Computed values

[DFT-PBEsol] Pt5CuAl4 (space group P4/mmm): density of states N(E) averaged over approximately EF ± 0.2 eV = 0.250 states/eV per atom
[LDA (VWN)] rhombohedral VTe2 (space group R3m), at 1.5 GPa (remark: doubtful: differences from other cells or methods may come from unequal k-meshes, smearings or other settings): density of states N(E) averaged over approximately EF ± 0.2 eV = 0.860 states/eV per atom, DOS spin polarization near EF = -18.19 %, largest atomic spin magnetic moment = 0.505 Bohr magnetons
[DFT-PBEsol] Mn2CoGe (space group F-43m) (remark: doubtful): density of states N(E) averaged over approximately EF ± 0.2 eV = 0.827 states/eV per atom, Fermi velocity averaged over the Fermi surface = 1.244 10⁵ m/s, DOS spin polarization near EF = 97.35 %, largest atomic spin magnetic moment = 2.579 Bohr magnetons
[OFR2] monoclinic Ag3BiSe4 (space group C2/m): density of states N(E) averaged over approximately EF ± 0.2 eV = 0.391 states/eV per atom
[DFT-r2SCAN] tetragonal IrPdGe (space group P4/nmm), biaxial ε∥ = +2%, (100) plane: density of states N(E) averaged over approximately EF ± 0.2 eV = 0.606 states/eV per atom, average in-plane stress (σxx + σyy)/2 (tensile > 0) = 4.146 GPa
[DFT-r2SCAN] Zr2GeC MAX phase: density of states N(E) averaged over approximately EF ± 0.2 eV = 0.371 states/eV per atom
[mBEEF] tetragonal Sr2Pt3LiAs4 (space group P-4m2): density of states N(E) averaged over approximately EF ± 0.2 eV = 0.350 states/eV per atom
[DFT-HSE06] tetragonal ScIr2Co (space group P4/mmm): density of states N(E) averaged over approximately EF ± 0.2 eV = 0.623 states/eV per atom, DOS spin polarization near EF = -15.31 %, largest atomic spin magnetic moment = 2.299 Bohr magnetons
[WC] Fe2Pd (space group P-3m1): density of states N(E) averaged over approximately EF ± 0.2 eV = 1.146 states/eV per atom, DOS spin polarization near EF = -77.98 %, largest atomic spin magnetic moment = 2.878 Bohr magnetons
[DFT-HSE06] tetragonal In5N2P2Sb (space group I-4m2): density of states N(E) averaged over approximately EF ± 0.2 eV = 0.141 states/eV per atom
[vdW-DF-cx] L12 Pt3Sn (space group Pm-3m), +2% uniaxial strain along [111], other dimensions held: density of states N(E) averaged over approximately EF ± 0.2 eV = 0.315 states/eV per atom, Fermi velocity averaged over the Fermi surface = 2.916 10⁵ m/s, strain energy = 6.482 meV/atom, uniaxial stress (tension positive) = 6.148 GPa
[DFT-HSE06] trigonal Sr2In6Ga (space group P-3m1), keeping the Sr2In6Sn lattice (remark: doubtful): density of states N(E) averaged over approximately EF ± 0.2 eV = 0.367 states/eV per atom
[DFT-r2SCAN] orthorhombic AlBiTe (space group Cmc21): density of states N(E) averaged over approximately EF ± 0.2 eV = 0.204 states/eV per atom
[DFT-r2SCAN] tetragonal ordered Cd0.5Zn0.5Se0.5Te0.5 (space group P4/nmm): density of states N(E) averaged over approximately EF ± 0.2 eV = 0.285 states/eV per atom
[DFT-PBEsol] W3Pd2 (space group I4/mmm), on the lattice of Nb3Pd2: density of states N(E) averaged over approximately EF ± 0.2 eV = 0.798 states/eV per atom
[HISS] tetragonal HfIrFeB2 (space group I-4m2): density of states N(E) averaged over approximately EF ± 0.2 eV = 0.259 states/eV per atom
[PBEsol+SOC] SmCoSi (space group P4/nmm): density of states N(E) averaged over approximately EF ± 0.2 eV = 3.196 states/eV per atom, largest atomic spin magnetic moment = 5.435 Bohr magnetons, maximum absolute m_orb over all atomic sites = 1.700 Bohr magnetons
[rev-vdW-DF2] hexagonal Pd2Si, biaxial ε∥ = -2%, (10-10) plane: density of states N(E) averaged over approximately EF ± 0.2 eV = 0.206 states/eV per atom
[DFT-HSE06] monoclinic Ba3Ag2P4 (space group C2/m) (remark: doubtful): density of states N(E) averaged over approximately EF ± 0.2 eV = 0.286 states/eV per atom
[DFT-PBEsol] tetragonal Cd4MnPd5 (space group P4/mmm) (remark: not the ground state): density of states N(E) averaged over approximately EF ± 0.2 eV = 0.309 states/eV per atom, DOS spin polarization near EF = -11.67 %, largest atomic spin magnetic moment = 3.873 Bohr magnetons
[r2SCAN+rVV10] tetragonal Fe2B (space group I4/mcm), biaxial ε∥ = -2.4%, (001) plane: density of states N(E) averaged over approximately EF ± 0.2 eV = 0.429 states/eV per atom, DOS spin polarization near EF = -34.53 %, largest atomic spin magnetic moment = 2.390 Bohr magnetons [lab value: unstrained Fe2B (tetragonal CuAl2-type, I4/mcm): ordered moment = 1.9 μB (for Fe)]
[DFT (LDA)] orthorhombic Nb2Ru5Al (space group Pmmm), keeping the Nb2Ru5Co lattice: density of states N(E) averaged over approximately EF ± 0.2 eV = 0.937 states/eV per atom
[DFT-r2SCAN] monoclinic IrCuO3 (space group C2/m) (remark: doubtful: the average over energy may be far from the value at the Fermi level itself, and can even change the other way): density of states N(E) averaged over approximately EF ± 0.2 eV = 0.697 states/eV per atom
[AM05] body-centered cubic Ru: density of states N(E) averaged over approximately EF ± 0.2 eV = 1.868 states/eV per atom, Fermi velocity averaged over the Fermi surface = 3.836 10⁵ m/s, ΔE vs. FCC = 553.1 meV/atom